Computed values

LDA gives hexagonal Kr (P6$_{3}$/mmc) (4 GPa) an electron effective mass of 0.33 electron masses. As measured, Kr (solid, Fm-3m) at ambient pressure has an electron mass of 0.5 m_e (from Wannier series of methyl iodide impurity, impurity absorption spectra).

PBEsol gives K4CuCl5 (R3m) a hole mass (harmonic mean over directions) of 3.756 m_e.

MS-PBEl gives hexagonal Zr$_{6}$IrSb$_{2}$ (P$\bar{6}$2m) (remark: doubtful: it includes the strain energy of another functional's geometry) a formation energy of -0.8 eV per atom.

r2SCAN gives rhombohedral PtCo$_{2}$Ni$_{2}$Si$_{10}$ (R3m) (3 GPa) a density of states within about 0.4 eV of the Fermi level of 0.192 states/eV per atom.

HSE06 gives monoclinic La$_{4}$VP$_{2}$Se (P2/m) (remark: not the ground state) a formation energy of -1.3 eV per atom.

r2SCAN gives tetragonal RePd$_{5}$Ge (P4/mmm) (remark: doubtful: the run may have ended in a false, metastable or unconverged electronic or spin state) a density of 12.16 g/cm³, a mean distance to the nearest neighbour of 2.587 Å, a lattice constant a of 3.908 Å, a lattice constant c of 7.075 Å and a mean distance from the Ge site to its 8 nearest neighbours of 2.518 Å.

PBEsol gives Mn2CoIn (F-43m) (remark: doubtful) a lattice constant a of 5.967 Å, a density of 8.867 g/cm³, a mean distance to the nearest neighbour of 2.584 Å, a shortest distance from Co to its first shell of neighbours of 2.584 Å and a longest distance from Co to its first shell of neighbours of 2.584 Å. As measured, it has a = 6.142 Å (polycrystal, powder XRD).

r2SCAN+D3(BJ) gives Sn2PtS4Se2 (C2/m) a formation energy of -0.6 eV per atom.

r2SCAN+D3(BJ)-ATM gives triclinic C$_{18}$H$_{10}$Cl$_{2}$ (P$\bar{1}$) (3 GPa) a calculated smallest direct gap of 1.069 eV.

r2SCAN predicts that trigonal Cs$_{2}$RhF$_{6}$ (P$\bar{3}$m1) has a magnetic moment of 0.1 μB per atom.

PET-OMAD-S+D3(BJ) (machine-learned potential) predicts that thiourea (CH$_{4}$N$_{2}$S) (Pnma) (4.5 GPa) (remark: without LO-TO splitting) has a highest zone-center phonon of 3367 cm⁻¹. As measured, CH4N2S (Pnma) at ambient pressure has a highest zone-centre phonon of 3377 cm⁻¹ (powder, FTIR transmission).

PET-OMAD-S (machine-learned potential) gives triclinic Na$_{2}$MgZrSeS$_{3}$ (P1) a volume of 20 Å³ per atom.